{"formula": "ScN", "sg": "P63/mmc", "case": "+3.38% shear strain between [0001] and [1-100]", "xc": "PET-MAD-S 1.6 (machine-learned potential)", "energy relative to the unstrained cell [meV/atom]": 6.783, "shear stress [GPa]": 4.748}
{"formula": "CaCd2As2 (calcium cadmium arsenide)", "sg": "P-3m1", "case": "+1.5% isotropic strain within the (0001) plane", "xc": "WC", "energy relative to the unstrained cell [meV/atom]": 4.183, "mean in-plane stress, positive in tension [GPa]": 1.839}
{"formula": "CdTe", "sg": "P6422", "lab value": "CdTe (F-43m): volume 34.01 Å³/atom (diffraction)", "xc": "PET-MAD-S 1.6 (machine-learned potential)", "volume [Å³ per atom]": 31.4}
{"formula": "L12 Pt3Ga", "xc": "RPBE+SOC", "density of states within about 0.2 eV of the Fermi level [states/eV per atom]": 0.627, "mean Fermi velocity [10⁵ m/s]": 3.269}
{"formula": "intermetallic CsK", "sg": "Pm-3m", "case": "-2% isotropic strain within the (001) plane", "xc": "r2SCAN", "density of states within about 0.2 eV of the Fermi level [states/eV per atom]": 0.928, "mean Fermi velocity [10⁵ m/s]": 4.837, "energy relative to the unstrained cell [meV/atom]": -0.182, "mean in-plane stress, positive in tension [GPa]": -0.002}
{"formula": "ZrTi3O8 (zirconium titanium oxide)", "sg": "Cm", "case": "+1.6% isotropic strain within the (100) plane", "xc": "PBE", "lattice constant a [Å]": 12.40, "lattice constant b [Å]": 3.884, "lattice constant c [Å]": 6.851, "density [g/cm³]": 3.830, "mean distance to the nearest neighbour [Å]": 1.891, "shortest distance from O to its first shell of neighbours [Å]": 1.779}
{"formula": "Al4Hf3C6", "sg": "R-3m", "case": "-2.25% biaxial strain in the (0001) plane", "xc": "PET-OMAD-S (machine-learned potential)", "volume [Å³ per atom]": 11.4}
{"formula": "GeBiSbS4", "sg": "R3m", "case": "+1% isotropic strain within the (0001) plane", "xc": "revTPSS", "remark": "doubtful: the gap is so narrow that the bands may be inverted", "mean electron mass [electron masses]": 0.75}
{"formula": "bcc iron", "lab value": "bulk modulus 172 GPa (α, 293 K)", "xc": "PBE", "bulk modulus [GPa]": 193}
{"formula": "Zn3Ga2O6 (zinc gallium oxide)", "sg": "R3m", "xc": "PBE", "hole mass (harmonic mean over directions) [m_e]": 0.909, "shear modulus (Hill average) [GPa]": 46.54, "Young's modulus (Hill average) [GPa]": 126.6, "elastic constant C11 [GPa]": 216.6, "elastic constant C12 [GPa]": 139.5}
{"formula": "BaPbZr2O6 (barium lead zirconium oxide)", "sg": "Pmm2", "case": "+3% [001] uniaxial strain", "xc": "r2SCAN", "calculated band gap [eV]": 4.14}
{"formula": "intermetallic Ru2Co2Ni", "sg": "R3m", "xc": "LDA (VWN)", "density of states within about 0.2 eV of the Fermi level [states/eV per atom]": 1.324, "spin polarisation near the Fermi level [%]": -25.45, "largest spin moment on one atom [μB]": 1.666}
{"formula": "TiSnSi2O8", "sg": "Immm", "xc": "PBE", "volume [Å³ per atom]": 9.8}
{"formula": "BiSbS3", "case": "two-dimensional crystal, under an in-plane biaxial strain of +1.6%", "xc": "PBE", "electron affinity [eV]": 5.13}
{"formula": "Mn3AlB2", "sg": "P63/mmc", "xc": "PBE", "largest spin moment on one atom [μB]": 1.960}
{"formula": "LuScO3", "sg": "R3m", "case": "on the lattice of InScO3", "xc": "WC", "calculated smallest direct gap [eV]": 3.523}